First-principles data

B2 CoFe, +2.4% biaxial strain parallel to (110) by HISS → calculated bandgap energy 0.00 eV; vs measured: unstrained CoFe (phase not stated): band gap 0 eV (metallic, no gap)
Hf6TaNbAl4 (C2/m) by DFT (r2SCAN) → ρ_calc 10.58 g/cm³, average nearest-neighbor distance 2.807 Å, lattice constant a 14.16 Å, b-axis length 4.790 Å, length of lattice vector c 8.298 Å, angle between the a and c axes of the conventional cell 125.9 degrees
In2Al2GaP4As (Imm2) by DFT (LDA) (remark: doubtful: it includes the strain energy of another functional's geometry) → alloy formation enthalpy from the Imm2 parent compounds In2Al3P4As and In2Ga3P4As -2.613 meV per atom
TaNbCN (Pmma) by OFR2 → V/N 10.8 Å3/atom
Ca3PbS4 (P4/mmm), at 6 GPa by hybrid DFT (HSE06) → calculated bandgap energy 1.51 eV
diamond (carbon), +2.4% axial strain in the [111] direction by DFT (r2SCAN) → E_strain 11.79 meV per atom, uniaxial stress (tension positive) 27.18 GPa
ZnMoN2 (P6_3mc) by DFT-PBEsol → V/N 10.4 Å3/atom
VIrSb (F-43m), at 2.5 GPa by hybrid DFT (HSE06) (remark: doubtful: the cells may be in different spin or electronic states, so their differences needn't come from the stated change) → lowest zone-centre optic mode frequency (negative when imaginary) 150.7 cm⁻¹
NbPd5Zn (P4/mmm) by DFT-PBEsol → density of electronic states g(E) within roughly 0.2 eV on either side of the Fermi level 0.203 states/eV per atom, VRH shear modulus G 77.82 GPa, Young's modulus (Voigt–Reuss–Hill average) 203.5 GPa, c11 271.2 GPa, c12 135.5 GPa, c13 141.8 GPa
Pt3GeSi2 (Cm) by hybrid DFT (HSE06) (remark: doubtful: it includes the strain energy of another functional's geometry) → enthalpy of formation -0.46 eV atom⁻¹
NiAs-type PtSn (P6_3/mmc) by hybrid DFT (HSE06) → V/N 20.2 Å3/atom; vs measured: volume 19.91 Å³/atom (diffraction)
Ir4RhAl5 (P4/m) by PET-OMAD-S (machine-learned potential) → enthalpy of formation -0.96 eV atom⁻¹
AgCuCdSnS4 (I-4) by DFT-PBEsol (remark: doubtful: the gap is so narrow that the bands may be crossed or inverted) → calculated minimum vertical band gap 0.113 eV
AsP3 (R3) by TASK → calculated bandgap energy 1.48 eV
ordered PbS0.8Se0.2 (C2/m) by DFT (r2SCAN) → lowest zone-centre optic mode frequency (negative when imaginary) 29.61 cm⁻¹
La4Pt2Si5Ge (Fmm2) by hybrid DFT (HSE06) → enthalpy of formation -1.08 eV atom⁻¹
half-Heusler TiPtGe (F-43m), +2% uniaxial strain along [001] by hybrid DFT (HSE06) → calculated minimum vertical band gap 2.566 eV, E_strain 2.858 meV per atom, uniaxial stress (tension positive) 2.548 GPa
tetragonal LiYO2 by hybrid DFT (HSE06) → calculated minimum vertical band gap 5.893 eV
MgHg2SeTe2 (P3m1) by DFT (r2SCAN) → enthalpy of formation -0.49 eV atom⁻¹
HfZrO4 (I-4m2), at 5 GPa by DFT-PBEsol → calculated minimum vertical band gap 4.293 eV
CsRbCaThSe4 (P2/m) by DFT-PBEsol → me* 0.63 m0
PbGe7 (P-4m2) by MACE-MPA-0 (machine-learned potential) → VRH shear modulus G 27.25 GPa, Young's modulus (Voigt–Reuss–Hill average) 70.66 GPa, c11 103.7 GPa, c12 26.71 GPa, c13 44.72 GPa, c33 81.23 GPa
BiRhF6 (R-3) by PBEsol+DMFT → maximum long-time d-shell magnetic moment in the paramagnetic phase 0.000 μB, instantaneous d-shell moment (maximum over sites) 0.794 μB
TaNb3 (P2/m) by DFT (r2SCAN) → ρ_calc 10.57 g/cm³, average nearest-neighbor distance 2.848 Å, lattice constant a 2.864 Å, b-axis length 4.657 Å, length of lattice vector c 5.493 Å, angle between the a and c axes of the conventional cell 99.87 degrees
TaCr2Mn (F-43m) by N12 → density of electronic states g(E) within roughly 0.2 eV on either side of the Fermi level 0.710 states/eV per atom, average band velocity magnitude at EF 2.206 10⁵ m/s
KLiBe2As2 (P-3m1) by PET-MAD-S 1.6 (machine-learned potential) → incompressibility 49 GPa
BeZnS2 (I-42d) by DFT-PBEsol → directionally averaged hole effective mass (harmonic mean) 0.589 m0, VRH shear modulus G 48.01 GPa, Young's modulus (Voigt–Reuss–Hill average) 121.8 GPa, c11 132.6 GPa, c12 66.98 GPa
InGaAlP3 (Imm2) by DFT-PBEsol → directionally averaged hole effective mass (harmonic mean) 0.235 m0, VRH shear modulus G 41.99 GPa, Young's modulus (Voigt–Reuss–Hill average) 107.0 GPa, Poisson's ratio (Voigt–Reuss–Hill average) 0.274, Vickers hardness (empirical model) 6.340 GPa
In3Al3N2As4 (P3m1) by DFT (LDA) → density of electronic states g(E) within roughly 0.4 eV on either side of the Fermi level 0.072 states/eV per atom
Mg2Ga2O5 (R3m) by vdW-DF-cx → me* 0.26 m0
LaAg3Al (Cm) by hybrid DFT (HSE06) → V/N 21.8 Å3/atom
copper germanium sulfide (Imm2), -1.5% axial strain in the [010] direction by MACE-MPA-0 (machine-learned potential) → V/N 18.6 Å3/atom